DFT results

ScGe2TaS6 (space group Fm-3m) by PBE => density of states within about 0.2 eV of the Fermi level 0.332 states/eV per atom
MgSiO3 (space group R3c), -2.4% uniaxial strain along [1-100] by r2SCAN (remark: without LO-TO splitting) => highest zone-center phonon frequency 873 cm-1; vs experiment: unstrained MgSiO3 (R-3): highest zone-centre phonon = 802 cm⁻¹ (powder, 293 K, Raman spectroscopy)
magnesium zinc oxide MgZnO2 (space group P3m1) by AM05 => volume 12 Å³/atom
Hf2N (space group P42/mnm), +2.4% biaxial strain in the (110) plane by PBEsol => density of states within about 0.2 eV of the Fermi level 0.435 states/eV per atom, energy relative to the unstrained cell 22.75 meV/atom, mean in-plane stress, positive in tension 9.797 GPa
zinc-blende aluminum arsenide, (001) in-plane biaxial strain of +0.5% by WC => volume 23 Å³/atom; vs experiment: unstrained AlAs (F-43m): volume = 22.67 Å³/atom (diffraction)
Ruddlesden–Popper Sr3V2O7 by PET-OMat-S (machine-learned potential) => volume 13 Å³/atom
molybdenum titanium nitride MoTi2N3 (space group P-3m1) by PET-MAD-S 1.6 (machine-learned potential) => lowest optical phonon at the zone centre (negative if imaginary) 139.7 cm⁻¹
tantalum tungsten molybdenum carbide TaWMo2C4 (space group P-6m2), -1.5% uniaxial deformation along [1-100] by AM05 => density of states within about 0.2 eV of the Fermi level 0.298 states/eV per atom
SnGeSc4Se4Te4, two-dimensional structure by PBE => calculated smallest direct gap 0.190 eV
zirconium niobium nitride Zr5NbN6 (space group P-3m1), fixed Ti5NbN6 cell by r2SCAN => mean distance to the nearest neighbour 2.130 Å, mean distance from the Zr site to its 6 nearest neighbours 2.142 Å
LaCl3 (lanthanum chloride) (space group P63/m), fixed LaBr3 cell by r2SCAN => mean distance to the nearest neighbour 3.008 Å, mean distance from the Cl site to its 11 nearest neighbours 3.449 Å
scandium indium gallium oxide Sc2InGaO6 (space group R3) by SevenNet-l3i5 (machine-learned potential) => volume 12 Å³/atom
ScGaSe2Te (space group R3m) by LDA => volume 23 Å³/atom
magnesium tin cadmium sulfide Mg2SnCdS4 (space group P4/mmm) by PBEsol => density of states within about 0.2 eV of the Fermi level 0.082 states/eV per atom
tantalum rhenium sulfide TaReS4, two-dimensional structure by PBE => ionization energy 5.7 eV
gold aluminum sulfide AuAlS2 (space group P63/mmc) by mBJ => mean electron effective mass 0.35 m_e